AlSiCN [P3m1, #156], under biaxial strain of -2.4% in the (0001) plane by DFT-LDA → average volume per atom 9.8 Å³/atom
Ir4YCa [F-43m, #216] by r2SCAN+SOC → average volume per atom 17.8 Å³/atom
M'-LuTaO4 [P2/c] by DFT-LDA → average volume per atom 11.4 Å³/atom; vs lab value: volume 11.92 Å³/atom (diffraction)
Li5KF6 [C2/m, #12] by PBEsol+D3(BJ) → average volume per atom 9.8 Å³/atom
rhombohedral GeTe, +2% uniaxial deformation along [11-20] by PET-OMAD-S (machine-learned potential) → average volume per atom 26.2 Å³/atom; vs lab value: unstrained GeTe (Fm-3m): volume 27.16 Å³/atom (diffraction)
cubic BaF2 [Fm-3m, #225], under biaxial strain of -3% in the (001) plane by DFT (PBEsol) → average volume per atom 18.6 Å³/atom; vs lab value: unstrained BaF2 (Fm-3m): volume 19.86 Å³/atom (diffraction)
Pb5ZnSe6 [C2/m] by optPBE-vdW → average volume per atom 28.7 Å³/atom
NiCo2Fe6Si3 [Imm2, #44] by HSE06 hybrid DFT → average volume per atom 11.2 Å³/atom
TiZnO3 [Cmc21, #36] by SevenNet-0+D3(BJ) (machine-learned potential) → average volume per atom 10.7 Å³/atom
MoN2 [P63/mmc, #194], 7.5 GPa by PET-OMat-S (machine-learned potential) → average volume per atom 9.4 Å³/atom
Ni2B [P-62m, #189] by MACE-MPA-0 (machine-learned potential) → average volume per atom 8.9 Å³/atom; vs lab value: Ni2B (I4/mcm): volume 8.82 Å³/atom (diffraction)
AgSn2Sb [R3m] by DFT (PBEsol) → average volume per atom 26.0 Å³/atom
RhSrSi3 [I4mm, #107] by HSE06 hybrid DFT → average volume per atom 17.9 Å³/atom
Cd4SnSe2Te3 [R3m, #160] by PET-OMAD-S (machine-learned potential) → average volume per atom 25.7 Å³/atom
WNb3S8 [C2/m, #12] by DFT-LDA → average volume per atom 17.3 Å³/atom
AlBaLiSb2 [I-4m2, #119] by DFT-LDA → average volume per atom 26.3 Å³/atom
GaCu2Rh [P4/mmm, #123], +1% uniaxial deformation along [110] by HSE06 hybrid DFT → average volume per atom 12.9 Å³/atom
Cu2CaSi [R-3m, #166] by optB88-vdW → average volume per atom 18.1 Å³/atom
In6CdZn2Y3 [C2/m, #12], -1% uniaxial deformation along [010] by r2SCAN+D3(BJ)-ATM → average volume per atom 22.5 Å³/atom
K2NaOCl [P4/mbm, #127] by DFT (PBEsol) → average volume per atom 23.8 Å³/atom
Z phase (CrTaN), under biaxial strain of -0.75% in the (001) plane by r2SCAN meta-GGA → average volume per atom 10.9 Å³/atom
AgAu2TeSe3Br [Cm] by DFT-LDA → average volume per atom 24.7 Å³/atom
Au3Ni [P4/mmm, #123] by HSE06 hybrid DFT → average volume per atom 15.7 Å³/atom
GaAgS2 [P3m1, #156] by PET-OMat-S (machine-learned potential) → average volume per atom 19.5 Å³/atom; vs lab value: GaAgS2 (I-42d): volume 21.15 Å³/atom (diffraction)